Formula & Symmetry & System & Theory & Remark & Result & experiment \\
\hline
cubic Mg2Si & - & - & PBEsol & doubtful: the gap is so narrow that the bands may be crossed or inverted & computed Eg 0.11 eV & band gap 0.77 eV (cubic) \\
half-Heusler ScNiSb & F-43m & - & PBEsol & doubtful: the gap is so narrow that the bands may be inverted & electron effective mass 0.80 m₀ & - \\
CaZn2As2 & P-3m1 & - & PBEsol & - & computed Eg 0.44 eV & - \\
LuLiO2 & I41/amd, tetragonal & - & r2SCAN & - & computed Eg 4.73 eV & - \\
wurtzite SiC & - & -0.5% biaxial strain parallel to (10-10) & GW (G0W0@PBE) & - & computed direct band gap 4.974 eV & unstrained SiC (3C, F-43m): smallest direct gap 6.0 eV (298 K) \\
ordered Sc0.5Al0.5N & R3m, rhombohedral & - & PBEsol & - & V/N 12.4 Å3/atom & - \\
ordered Ga0.25Al0.75N & P-4m2, tetragonal & - & PBEsol & - & lowest ω_opt(Γ) (< 0 if imaginary) 182.8 cm^-1 & - \\
NaCl-type ScS & - & - & PBE & - & average DOS within approximately ±0.2 eV of the Fermi level 0.540 states/eV per atom; average electron speed at the Fermi level 7.163 10⁵ m/s; Voigt–Reuss–Hill shear modulus 55.04 GPa; Young's modulus E in the Hill approximation 139.7 GPa; elastic stiffness c11 242.2 GPa; elastic stiffness c12 30.45 GPa & - \\
rock-salt TiC & - & - & PET-OMAD-S (machine-learned potential) & - & formation enthalpy -0.93 eV per atom & formation enthalpy -183.8 kJ/mol, or -0.9525 eV/atom (face-centred cubic, 298 K) \\
B2 ZrRu & Pm-3m & - & PBEsol & - & electron-phonon coupling constant λ 0.171; average distance an electron travels between collisions at 300 K 31.63 nm & - \\
ordered InP0.75Sb0.25 & P-43m, cubic & - & PET-OMAD-S (machine-learned potential) & - & V/N 27.5 Å3/atom & - \\
rutile SnO2 & P42/mnm, tetragonal & -1% biaxial strain parallel to (001) & AM05+SOC & - & computed direct band gap 1.020 eV & unstrained SnO2 (tetragonal, P42/mnm): band gap 3.6 eV \\
SrMgSi & P-6m2 & - & PBEsol & - & average DOS within approximately ±0.2 eV of the Fermi level 0.540 states/eV per atom; average electron speed at the Fermi level 2.860 10⁵ m/s; Voigt–Reuss–Hill shear modulus 24.20 GPa; Young's modulus E in the Hill approximation 60.02 GPa; elastic stiffness c11 94.48 GPa; elastic stiffness c12 31.27 GPa & - \\
hcp Zn & P63/mmc & +1.2% uniaxial strain along [11-20] & rev-vdW-DF2 & - & V/N 15.3 Å3/atom & unstrained Zn (P63/mmc): volume 15.21 Å³/atom (diffraction) \\
ordered Hf0.5Ti0.5Si & P4/mmm, tetragonal & - & PET-OMat-S (machine-learned potential) & - & V/N 18.0 Å3/atom & - \\
antifluorite Na2O & - & -3% axial strain along [001] at fixed cross-section & PBEsol & doubtful & hole effective mass mh* harmonically averaged over directions 1.306 m₀ & - \\
AgCo2W & P4/mmm, tetragonal & - & MACE-MPA-0 (machine-learned potential) & - & Voigt–Reuss–Hill shear modulus 74.22 GPa; Young's modulus E in the Hill approximation 199.1 GPa; elastic stiffness c11 298.7 GPa; elastic stiffness c12 112.6 GPa; elastic stiffness c13 203.9 GPa; elastic stiffness c33 271.3 GPa & - \\
Ru2LaGe2 & I4/mmm, tetragonal & - & PBEsol & - & ρ × λ parallel to the c axis 9.505 10⁻¹⁶ Ω m² & - \\
Al2RhNi & P4/mmm, tetragonal & - & r2SCAN & - & V/N 12.5 Å3/atom & - \\
NaCsS & P4/nmm, tetragonal & pressurized to 0.5 GPa & PBEsol & - & lowest ω_opt(Γ) (< 0 if imaginary) 55.08 cm^-1; Tr(κL)/3 at 300 K 1.537 W/(m K); lattice thermal conductivity perpendicular to the c axis at 300 K 1.690 W/(m K); c-axis lattice thermal conductivity at 300 K 1.231 W/(m K); average lattice thermal conductivity of the isotopically pure crystal at 300 K 1.538 W/(m K) & - \\
Hf3CN2 & P-3m1, trigonal & - & r2SCAN & - & average DOS within approximately ±0.2 eV of the Fermi level 0.250 states/eV per atom & - \\
Mg2BaSb2 & P-3m1, trigonal & - & PBEsol & - & elastic stiffness c13 22.96 GPa; elastic stiffness c33 68.04 GPa; elastic stiffness c44 29.09 GPa; ν_VRH 0.233; aggregate compressional wave velocity VP 4.051 km s⁻¹; polycrystalline shear wave velocity 2.391 km s⁻¹ & - \\
AlB2-type TiB2 & P6/mmm & - & PBEsol & - & bulk modulus B 265 GPa & bulk modulus 237 GPa \\
AlCuAu2 & I-4m2, tetragonal & - & LDA & - & average DOS within approximately ±0.2 eV of the Fermi level 0.233 states/eV per atom & - \\
B3N2As & I-4m2 & +0.8% biaxial strain in the (001) plane & PBEsol & - & bulk modulus B 244 GPa & - \\
alpha-GaCuO2 & - & pressurized to 2.5 GPa & vdW-DF-cx & - & lowest ω_opt(Γ) (< 0 if imaginary) 116.1 cm^-1 & - \\
Ta2TiC3 & P-3m1 & - & PBEsol & - & ρ × λ parallel to the c axis 8.584 10⁻¹⁶ Ω m² & - \\
MgO & Fm-3m & +2.25% shear strain between [001] and [110] & HSE06 & - & computed Eg 6.34 eV & unstrained MgO (rock salt, Fm-3m): band gap 7.7 eV \\
BN & F-43m, cubic & pressurized to 4 GPa & r2SCAN & - & computed Eg 4.99 eV & BN (cubic (zincblende), F-43m) at ambient pressure: band gap 6.0 eV (indirect) \\
B11 AgZr & P4/nmm, tetragonal & +2.4% uniaxial deformation along [110] & r2SCAN & - & average DOS within approximately ±0.2 eV of the Fermi level 0.544 states/eV per atom; average electron speed at the Fermi level 4.750 10⁵ m/s; Drude ħω_p (rms average over x, y and z) 4.362 eV; (ρλ)_avg over directions 13.88 10⁻¹⁶ Ω m²; ΔE vs. the undeformed cell 4.871 meV atom⁻¹; longitudinal stress in uniaxial tension (+) or compression (−) 3.222 GPa & - \\
D022 Al3Ti & - & - & SevenNet-l3i5 (machine-learned potential) & without LO-TO splitting & maximum zone-center phonon frequency (no LO-TO splitting) 322 cm^-1 & - \\
AlIn2As3 & I-4m2, tetragonal & - & PET-OMAD-S (machine-learned potential) & - & elastic stiffness c44 36.68 GPa; ν_VRH 0.294; empirically estimated Vickers hardness 4.142 GPa; aggregate compressional wave velocity VP 4.314 km s⁻¹; polycrystalline shear wave velocity 2.328 km s⁻¹; Debye temperature ΘD from the average sound velocity 260.1 K & - \\